Calculated properties

Crystal  System  experimental value  Method  Atomic volume [Å³ per atom]
cubic TiC  -0.8% (001) biaxial strain  unstrained TiC (Fm-3m): volume = 10.13 Å³/atom (diffraction)  PET-OMat-S (machine-learned potential)  10.1